Within rSCAN, TaTiC2 (P4/mmm) is found to have a calculated VBM–CBM gap of 0.00 eV.
Within MS2, delafossite GaCuO₂ (R3̄m) (+1.2% uniaxial deformation along [0001]) is found to have a calculated VBM–CBM gap of 0.77 eV. As measured, unstrained GaCuO2 (R-3m) has a band gap of 2.55 eV (powder, optical absorption).
Within GW (G₀W₀@PBE), zinc blende CdS (+3.6% uniaxial deformation along [111]) is found to have a calculated VBM–CBM gap of 1.79 eV. When unstrained CdS (sphalerite, F-43m) is measured, the band gap is 2.42 eV (298 K).
Within GW (G₀W₀@PBEsol), GaB₂N₂P (I4̄m2) ((001) biaxial strain, ε = +3.6%) is found to have a calculated VBM–CBM gap of 1.81 eV.
Within HSE06@PBE, rock salt CsF (P = 1 GPa) is found to have a calculated VBM–CBM gap of 7.63 eV. When CsF (Fm-3m) at ambient pressure is measured, the band gap is 9.9 eV.
α-B (R-3m) was studied in GW (G₀W₀@PBE), where its calculated VBM–CBM gap equals 1.90 eV. In the lab, B (phase not stated) shows a band gap of 1.55 eV (298 K).
BaSr (P4/mmm) was studied in PBE, where its calculated VBM–CBM gap equals 0.00 eV.
Within PBEsol, Al₃NiAg (P3m1) is found to have a calculated VBM–CBM gap of 0.00 eV.
Within SCAN, NaNbN2 (R-3m) is found to have a calculated VBM–CBM gap of 1.38 eV.
white tin (Sn) was studied in PBEsol+SOC, where its calculated VBM–CBM gap equals 0.00 eV. As measured, Sn (I41/amd) has a band gap of 0 eV (a metal, no gap).
ZrLi₂N₂ (P3̄m1) (ε = +2% along [112̄0], all other strain components zero) was studied in HSE06@PBE, where its calculated VBM–CBM gap equals 2.94 eV.
Within PBEsol, hexagonal La₂O₂S ((0001) biaxial strain, ε = +1.5%) is found to have a calculated VBM–CBM gap of 2.99 eV.
Within PBEsol, zinc blende InP ((110) biaxial strain, ε = +2%) is found to have a calculated VBM–CBM gap of 0.27 eV. In the lab, unstrained InP (cubic (-43m), F-43m) shows a band gap of 1.35 eV.
CsI (Fm3̄m) was studied in PBEsol0, where its calculated VBM–CBM gap equals 5.60 eV. As measured, CsI (B2 (CsCl type), Pm-3m) has a band gap of 6.4 eV (at zero pressure).
Within HSE06, HfSiC₂ (P3m1) (at the lattice parameters of TiSiC₂) is found to have a calculated VBM–CBM gap of 1.82 eV.
Within HSE06, LaKTe₂ (R3̄m) is found to have a calculated VBM–CBM gap of 2.22 eV.